DFT results

We ran vdW-DF3-opt1 on C1 Pb3 Si1 (Ima2) (remark: doubtful: it includes the strain energy of another functional's geometry) and found that its E_form is 0.52 eV per atom.

When Cs2CdF4 (I4/mmm) is calculated with PBEsol, the modulus of rigidity (Hill average) is 14.30 GPa, the E_VRH is 38.03 GPa, the C11 is 69.18 GPa, the C12 is 19.99 GPa, the C13 is 23.52 GPa and the C33 is 62.08 GPa.

We ran rVV10 on SnWS2Se2 (C2/m) and found that its E_form is -0.37 eV per atom.

We ran HSE06 on cubic antiperovskite Ca₃SiO and found that its theoretical E_gap is 0.52 eV. In experiments on Ca3SiO (Pnma), the band gap is 0.87 eV (powder, diffuse reflectance).

When Al6 As3 Bi1 Sb2 (C2/m) is calculated with SevenNet-0 (machine-learned potential), the volume is 21.6 A^3/atom.

We ran PBEsol+DMFT on Pt7 Rh1 (Fm3̄m) and found that its largest screened d-shell local moment in the paramagnetic phase is 0.259 μB, its largest unscreened (instantaneous) d-shell local moment is 1.290 μB and its mass enhancement m*/m is 1.053.

We ran PBEsol on K1 Sc1 Se2 (P4/mbm) and found that its volume is 27.3 A^3/atom.

When Cs3 K1 O6 Rb2 (Imm2) (+2.4% equibiaxial strain in (001)) is calculated with r2SCAN, the harmonic average of the effective mass of holes over crystal directions is 2.411 m_e, the strain energy E_s is 3.802 meV atom⁻¹ and the average of the two in-plane principal stresses (tension taken as positive) is 1.177 GPa.

When BiPOS2 (P4/nmm) is calculated with BEEF-vdW (remark: without LO-TO splitting), the highest-frequency Γ mode without LO–TO splitting is 525 cm⁻¹.

We ran rVV10 on Cl2 F1 I1 (P1̄) and found that its electron effective mass m* is 0.69 m_e.

When La4FeAg2 (C2/m) (at 6 GPa) is calculated with PET-MAD-S 1.6 (machine-learned potential), the volume is 24.0 A^3/atom.

When Ag1 Cu3 In5 (I4̄m2) is calculated with PBEsol, the volume is 19.8 A^3/atom.

We ran r2SCAN on Al5 Co4 Mo1 (P4/mmm) (-2% equibiaxial strain in (100)) (remark: doubtful: the average over energy may be far from the value at the Fermi level itself, and can even change the other way) and found that its DOS within ~0.2 eV of E_F is 0.550 states/eV per atom.

When Ag3 Co1 In6 Ni2 (Pm) is calculated with HSE06 (remark: doubtful: it includes the strain energy of another functional's geometry), the E_form is 0.01 eV per atom.

When Ni5In2Pb (I4/mmm) is calculated with PBEsol, the C33 is 174.1 GPa, the C44 is 81.01 GPa and the Voigt-Reuss-Hill Poisson ratio ν_VRH is 0.390.

We ran HSE06 on CsFeI3 (P63/mmc) (no spin) and found that its volume is 38.3 A^3/atom.

We ran MACE-MPA-0+D3(BJ) (machine-learned potential) on C₃H₃BrO₂ (Cmc2₁) and found that its volume is 13.2 A^3/atom. In the lab, C3H3BrO2 (Cmc21) shows a volume of 12.60 Å³/atom (291 K, diffraction).

We ran PBEsol on Ag3 Cl5 (C2/m) (uniaxially strained by +3% along [010], zero transverse strain) and found that its DOS within ~0.2 eV of E_F is 0.281 states/eV per atom, its strain energy E_s is 1.112 meV atom⁻¹ and its uniaxial stress (+ tensile, − compressive) is 0.620 GPa.

We ran evGW0@r²SCAN on zinc-blende CdSe (F-43m) (+2.4% biaxial strain in the (110) plane, other dimensions held) and found that its theoretical E_gap is 1.44 eV. Measurements on unstrained CdSe (zincblende, F-43m) find a band gap of 1.7 eV (300 K).

We ran r2SCAN on Ga2 Mn1 Ni1 Rh2 Ti2 (P4̄m2) and found that its volume is 13.2 A^3/atom.

We ran r2SCAN on SrPtSi3 (I4mm) and found that its DOS within ~0.2 eV of E_F is 0.284 states/eV per atom.

When Mg1 Mn1 Mo2 O8 (P2) is calculated with mTASK, the total magnetic moment per atom is 0.42 μB per atom.

When Al3 Pt2 (P3̄m1) (+2.4% axial strain in the [0001] direction) is calculated with HSE06, the volume is 16.1 A^3/atom.

We ran PBEsol on Hf3Fe4Al (R-3m) and found that its frequency of the lowest Γ-point optical mode (negative values denote imaginary frequencies) is 114.7 cm⁻¹.